Calculations on CdAs2 (cadmium diarsenide) in I4122 with hybrid DFT (HSE06) yield a calculated direct gap Eg^dir of 1.49 eV and a calculated band gap including spin-orbit coupling of 0.92 eV. Experimentally, it has a band gap of 1.0 eV (298 K).

Calculations on ZnGaAsS in R3m with hybrid DFT (HSE06) yield a calculated direct gap Eg^dir of 1.92 eV and a calculated band gap including spin-orbit coupling of 1.81 eV.

With hybrid DFT (HSE06), we obtain for Mg2Ga2SeS4 in P-3m1 a calculated direct gap Eg^dir of 1.34 eV.

Calculations on Sn2As2Te5 in P-3m1 with hybrid DFT (HSE06) yield a calculated direct gap Eg^dir of 0.27 eV.

Calculations on PtSnSe in P213 with hybrid DFT (HSE06) yield a calculated direct gap Eg^dir of 1.10 eV.

Calculations on CdBeS2 in I-42d with hybrid DFT (HSE06) yield a calculated direct gap Eg^dir of 3.53 eV and a calculated band gap including spin-orbit coupling of 3.51 eV.

With hybrid DFT (HSE06), we obtain for KGdMo2O8 in P-1 a calculated direct gap Eg^dir of 4.92 eV.

With hybrid DFT (HSE06), we obtain for ZnMoO4 in P-1 a calculated direct gap Eg^dir of 5.37 eV, a calculated band gap including spin-orbit coupling of 5.31 eV, a theoretical density of 4.26 g/cm3 and a formation energy ΔEcp relative to the most competing phases of -23 meV per atom. Experimentally, ZnMoO4 (P-1) has an optical gap of 3.96 eV (roughly, as the cut-off of a 2 mm thickness, at an unstated temperature, by optical transmission, on a single crystal) and a density of 4.34 g/cm³.

With hybrid DFT (HSE06), we obtain for Al2TeSe2 in I41md a calculated direct gap Eg^dir of 3.45 eV.

Calculations on InGa3Se4 in P63mc with hybrid DFT (HSE06) yield a calculated direct gap Eg^dir of 1.55 eV.

Calculations on BaCdOTe in P63mc with HSE06+D3 yield a calculated direct gap Eg^dir of 2.65 eV, a calculated band gap including spin-orbit coupling of 2.37 eV, a theoretical density of 6.07 g/cm3 and a formation energy ΔEcp relative to the most competing phases of -47 meV per atom.

Calculations on SrLaMnNbO6 in Pc with hybrid DFT (HSE06) yield a calculated direct gap Eg^dir of 3.56 eV, a theoretical density of 5.93 g/cm3 and a formation energy ΔEcp relative to the most competing phases of -10 meV per atom.

Calculations on Hg4CdTe5 in I-4m2 with hybrid DFT (HSE06) yield a calculated direct gap Eg^dir of 0.23 eV and a calculated band gap including spin-orbit coupling of 0.00 eV. Measurements on Hg4CdTe5 (alloy, F-43m) find a band gap of 0.15 eV (295 K, standard empirical value). Measurements on Hg0.8Cd0.2Te (alloy, F-43m) find a band gap of 0.16 eV (298 K, optical absorption).

Calculations on Cu2BeGeS4 in I-4 with hybrid DFT (HSE06) yield a calculated direct gap Eg^dir of 2.33 eV and a calculated band gap including spin-orbit coupling of 2.19 eV.

With hybrid DFT (HSE06), we obtain for Li2ZrI6 in P-31m a calculated direct gap Eg^dir of 2.63 eV.

With hybrid DFT (HSE06), we obtain for Gd3NSe3 in Pnma a calculated direct gap Eg^dir of 1.86 eV.

Calculations on Ge3TeSe2 in C2/m with hybrid DFT (HSE06) yield a calculated direct gap Eg^dir of 0.33 eV and a calculated band gap including spin-orbit coupling of 0.09 eV.

Calculations on HgInAsSe in R3m with hybrid DFT (HSE06) yield a calculated direct gap Eg^dir of 0.18 eV and a calculated band gap including spin-orbit coupling of 0.06 eV.

Calculations on Cu2InAlSe2S2 in P1 with hybrid DFT (HSE06) yield a calculated direct gap Eg^dir of 1.77 eV, a calculated band gap including spin-orbit coupling of 1.76 eV, a theoretical density of 4.71 g/cm3 and a formation energy ΔEcp relative to the most competing phases of 40 meV per atom.

With hybrid DFT (HSE06), we obtain for β-silver orthomolybdate a calculated direct gap Eg^dir of 3.60 eV. When it is measured, the optical gap is 3.38 eV (the highest of five samples, the lowest being 3.30 eV, at an unstated temperature, by diffuse reflectance, on a powder).

With hybrid DFT (HSE06), we obtain for CuIn3Sb2Te2 in P-4m2 a calculated direct gap Eg^dir of 0.56 eV.

With hybrid DFT (HSE06), we obtain for Cs2NaAsBr6 in Fm-3m a calculated direct gap Eg^dir of 3.44 eV and a calculated band gap including spin-orbit coupling of 3.15 eV.

With hybrid DFT (HSE06), we obtain for SrBiO2(NO3) in Cm a calculated direct gap Eg^dir of 3.51 eV and a calculated band gap including spin-orbit coupling of 3.27 eV.

With hybrid DFT (HSE06), we obtain for Cs4(TeO4)(SeO4) in P3m1 (no spin) a calculated direct gap Eg^dir of 4.99 eV and a theoretical density of 4.23 g/cm3.